First-principles data

RbLu₂F₇ [No. 59] was studied in r2SCAN+rVV10, where its volume per atom equals 12.7 A^3/atom.

Within r2SCAN, CaIrO3-type NaCoF₃ is found to have a volume per atom of 11.3 A^3/atom. Measurements on NaCoF3 (Pnma) find a volume of 11.83 Å³/atom (293 K, diffraction).

Within r2SCAN, CdZn(SeCN)4 [I-4] is found to have a volume per atom of 22.1 A^3/atom. In experiments on CdZn(SeCN)4 (I-4), the volume is 21.24 Å³/atom (291 K, diffraction).

Within r2SCAN+U, Mn₂FeF₆ [No. 65] is found to have a volume per atom of 12.9 A^3/atom.

Within r2SCAN, SrHgO₂ [No. 13] is found to have a volume per atom of 18.8 A^3/atom. In experiments on SrHgO2 (P3221), the volume is 20.14 Å³/atom (diffraction).

Within HSE06, rosiaite-type strontium metaantimonate is found to have a volume per atom of 14.5 A^3/atom. In the lab, SrSb2O6 (P-31m) shows a volume of 14.35 Å³/atom (294 K, diffraction).

orthorhombic strontium digermanide was studied in r2SCAN, where its volume per atom equals 27.1 A^3/atom. As measured, SrGe2 (P-3m1) has a volume of 25.11 Å³/atom (diffraction).

SiO2 [Ima2] was studied in r2SCAN0, where its volume per atom equals 15.4 A^3/atom. Measurements on SiO2 (P3221) find a volume of 12.57 Å³/atom (diffraction).

LiAu2I3 [C2/m] was studied in r2SCAN+rVV10, where its volume per atom equals 32.7 A^3/atom.

Within r2SCAN+rVV10, Rb₂K₇Cl₁₁ [No. 2] is found to have a volume per atom of 31.7 A^3/atom.

NaTlGa2Se4 [I422] was studied in r2SCAN+rVV10, where its volume per atom equals 24.4 A^3/atom.

Pd₄BiSb₁₂ [No. 4] was studied in r2SCAN, where its volume per atom equals 26.2 A^3/atom.